Computed values

rock salt YN (space group Fm-3m) by DFT (PBEsol) => average volume per atom 14.3 Å³/atom; vs observed: volume = 14.65 Å³/atom (diffraction)
Cs2PdC2 (space group P-3m1) by DFT (PBEsol) => average volume per atom 28.4 Å³/atom; vs observed: volume = 29.02 Å³/atom (diffraction)
InGaPAs (space group R3m), -2.4% biaxial strain in the (0001) plane by PET-MAD-S 1.6 (machine-learned potential) => average volume per atom 23.4 Å³/atom
NbP (space group I41md) by DFT (PBEsol) => average volume per atom 15.6 Å³/atom
cinnabar-type CdTe (space group P3121), +3% biaxial strain in the (10-10) plane by bond-order (force field) => average volume per atom 30.9 Å³/atom; vs observed: unstrained CdTe (F-43m): volume = 34.01 Å³/atom (diffraction)
CuPt-ordered InGaAs2, -0.5% equibiaxial strain in (0001) by DFT (PBEsol) => average volume per atom 25.3 Å³/atom
SrZnOTe (space group Cmcm) by SevenNet-l3i5 (machine-learned potential) => average volume per atom 22.5 Å³/atom
Zn3Se2Te (space group P-3m1) by WC => average volume per atom 19.6 Å³/atom